Simulation summary

hexagonal MgTi35 (space group P-6m2) by r2SCAN → enthalpy of formation 0.03 eV per atom
tetragonal NaNi4As3 (space group P4/mmm) by r2SCAN → enthalpy of formation -0.33 eV per atom
Mg5TeSe4 (space group I-4m2) by r2SCAN → enthalpy of formation -1.37 eV per atom
tetragonal LiSc4O5 (space group I4/m) by r²SCAN+rVV10 → enthalpy of formation -3.24 eV per atom
orthorhombic Cu2SiTe3 (space group Imm2) by HSE06 → enthalpy of formation -0.19 eV per atom
orthorhombic HfPdAu2 (space group Pmmn) by r2SCAN → enthalpy of formation -0.65 eV per atom
rhombohedral HfSe2 (space group R-3m) by r²SCAN+rVV10 → enthalpy of formation -1.52 eV per atom
neodymium orthoferrite (NdFeO3) by HSE06 → enthalpy of formation -2.69 eV per atom [expt.: formation enthalpy = -1362 kJ/mol (298.15 K)]
orthorhombic Bi3AlS6 (space group Cmc21) by r²SCAN+rVV10 → enthalpy of formation -0.62 eV per atom
cubic Ca6ZrO8 (space group Fm-3m) by r²SCAN0 → enthalpy of formation -3.34 eV per atom
Sr3AgSn2 (space group Pnma) by r2SCAN → enthalpy of formation -0.63 eV per atom
hexagonal V4GaC3 (space group P63/mmc) by LDA → enthalpy of formation -0.62 eV per atom
hexagonal ErIrSn (space group P-62m) by r2SCAN → enthalpy of formation -0.94 eV per atom
Ag2HgSnTe4 (space group I-42m) by r²SCAN+rVV10 → enthalpy of formation -0.14 eV per atom
triclinic ZrZn15Sn16Sb16P16 (space group P1) by r²SCAN+rVV10 → enthalpy of formation -0.14 eV per atom
monoclinic Cs3CdTe3 (space group C2/m) by PBEsol → enthalpy of formation -0.84 eV per atom
tetragonal Rh2TaGa (space group I4/mmm) by r2SCAN → enthalpy of formation -0.71 eV per atom
hcp Ti by r2SCAN → enthalpy of formation 0.02 eV per atom
tetragonal Mg2HfO4 (space group P4122) by r2SCAN → enthalpy of formation -3.28 eV per atom
hexagonal Pd2BiTe (space group P-6m2) by r2SCAN → enthalpy of formation -0.35 eV per atom
monoclinic BeAl2SiN4 (space group Pc) by HSE06 → enthalpy of formation -1.39 eV per atom
orthorhombic Zr2Ti3Sn5O15 (space group Pmm2) by r2SCAN → enthalpy of formation -2.51 eV per atom
monoclinic HgZnO2 (space group C2/c) by r2SCAN → enthalpy of formation -0.96 eV per atom
rhombohedral MnPt4Cu3 (space group R-3m) by r2SCAN → enthalpy of formation -0.29 eV per atom
marcasite-type RuN2 by PBEsol → enthalpy of formation 0.17 eV per atom
Mg4Ag3Zn (space group R-3m) by r2SCAN → enthalpy of formation -0.18 eV per atom
LaIrSi (space group P213) by r2SCAN → enthalpy of formation -1.10 eV per atom
orthorhombic MgAl2S4 (space group Pnma) by r2SCAN → enthalpy of formation -1.41 eV per atom
SrAuO2 (space group C2/m) by r2SCAN → enthalpy of formation -1.69 eV per atom
C15b Laves phase MgCu4Sn by r2SCAN → enthalpy of formation -0.12 eV per atom
Y2PtGe (space group P21/m) by PBEsol → enthalpy of formation -1.11 eV per atom
kyawthuite (BiSbO4) by r²SCAN+rVV10 → enthalpy of formation -1.58 eV per atom